DFT results

At the HSE06 level, Na2MnSnS4 [#82] shows a maximum local magnetic moment of 4.32 μB, a magnetisation μ0M of 0.00 T and an energy change from FM to the most stable non-FM ordering of -4 meV per magnetic atom. According to G0W0@r²SCAN, before the exciton, Ag3PSe4 [#31] has a computed G₀W₀ quasiparticle gap (excitonic effects neglected) of 1.45 eV. At the r²SCAN+rVV10 level, the (102) face of chalcopyrite CuGaS2 shows a surface energy per unit area of 0.77 J/m^2. According to r2SCAN, the (112) surface of InPS4 [I-4] has a surface energy per unit area of 0.36 J/m^2. According to r²SCAN+U, TbRhO3 [#62] has a ΔEf of -2.55 eV/atom. According to r2SCAN, the (11-20) face of Zn3BeS4 [#160] has an IP of 6.38 eV. At the HSE06 level, Ba2LaSbO6 [#148] shows a volume of 16.0 Å³/atom. According to r2SCAN, K2CaBr4 [#55] has a ΔEf of -2.15 eV/atom. According to HSE06, BaCuScS3 [#63] has a computed bandgap of 1.77 eV. Measurements on it find a band gap of 2.06 eV (powder, diffuse reflection spectroscopy). According to a photovoltaic cell's simulation (drift-diffusion, with HSE06's gap and AMSET on r²SCAN+U's bands), Ti2SnO6 [#60] (light: sun, lifetime: 1, gap: HSE06, bands: semilocal) has a power conversion efficiency (PCE) under sunlight of 0 %. According to r2SCAN, SrCa(CO3)2 [Pmc21] has a density of 3.34 g/cm3, an energy above the convex hull of competing phases of 3 meV/atom and a cohesion energy of 6.06 eV/atom. According to r²SCAN+D4, C16H15N3 [#2] has a magnetic moment of 0.00 μB/atom. At the r2SCAN level, CeCuSi [#194] (remark: the magnetic order is undecided) shows a maximum local magnetic moment of 0.93 μB, a magnetisation μ0M of 0.20 T, an absolute spin polarisation at the Fermi level of 78 % and an energy change from FM to the most stable non-FM ordering of 7 meV per magnetic atom. Measurements on it find an ordered moment of 1.25 μB (polycrystal, for Ce, 2.5 K, neutron powder diffraction) and a saturation moment per atom of 0.4 μB (powder, 4.2 K, magnetization to 35 T extrapolated to zero field). At the vdW-DF3-opt2 level, AuSeO3 [#2] shows a ΔEf of -0.52 eV/atom. According to r2SCAN, the (100) face of perovskite CaTcO3 has a surface energy per unit area of 1.61 J/m^2. At the HSE06 level, Ca4Se3Cl2 [#12] shows a computed direct gap Eg^dir of 4.03 eV.